Simulation summary

1. GaMg3 [Pm-3m]: optPBE-vdW lowest optical phonon frequency at Γ (imaginary shown as negative) 126.3 cm^-1
2. Cu2MgSe2SiTe2 [Fmm2]: r²SCAN (remark: without LO-TO splitting) top zone-centre optical mode 377 cm^-1
3. Ag2AuCu [P4/mmm]: MACE-MPA-0 (machine-learned potential) lowest optical phonon frequency at Γ (imaginary shown as negative) 62.38 cm^-1
4. alpha-TeO2 [P41212], -3% biaxial strain in the (110) plane, other dimensions held: r²SCAN (remark: without LO-TO splitting) top zone-centre optical mode 778 cm^-1; vs measured: TeO2 (P41212): highest zone-centre phonon = 786 cm⁻¹ (at 85 K, by Raman scattering, on a single crystal)